Simulation summary

When CuS (P63/mmc) is measured, the volume is 17.04 Å³/atom (diffraction). r²SCAN+D4 gives tetragonal CuS [P4₂/mmc] a cell volume per atom of 17.6 A^3/atom. DFT-LDA gives orthorhombic Ga₂SeTe₂ [Imm2] (under 2 GPa) a cell volume per atom of 26.7 A^3/atom. r²SCAN gives orthorhombic Cd₂Cs [Imma] (remark: doubtful: two programs disagree under PBEsol) a cell volume per atom of 37.2 A^3/atom. r²SCAN+D3(BJ)-ATM predicts that monoclinic Cu₃SrS₃O [Pm] has a cell volume per atom of 19.0 A^3/atom. When FeB (Pnma) is measured, the volume is 8.23 Å³/atom (300 K, diffraction). r²SCAN+rVV10 predicts that FeB [Cmcm] has a cell volume per atom of 8.0 A^3/atom. BEEF-vdW predicts that A15 IrMo₃ (under 5 GPa) has a cell volume per atom of 15.3 A^3/atom. PET-MAD-S 1.6+D3(BJ) (machine-learned potential) gives NaRhSe2 [R3m] a cell volume per atom of 21.8 A^3/atom. SevenNet-l3i5 (machine-learned potential) gives orthorhombic RhNi₃Mn₂Sc₂ [Fmmm] a cell volume per atom of 14.2 A^3/atom. HISS gives monoclinic TlGaInSb₃ [Cc] (remark: doubtful: the result may have an error that comes from the set-up or the analysis) a cell volume per atom of 32.4 A^3/atom. GGA-PBEsol gives orthorhombic MoNb₄Ta [Cmmm] a cell volume per atom of 17.1 A^3/atom. r²SCAN predicts that cubic ordered Ge₀.₅Si₂.₅N₄ [F-43m] (under 2 GPa) has a cell volume per atom of 8.5 A^3/atom. r²SCAN0 predicts that scheelite-type W₂BiNaO₈ [I-4] has a cell volume per atom of 13.0 A^3/atom.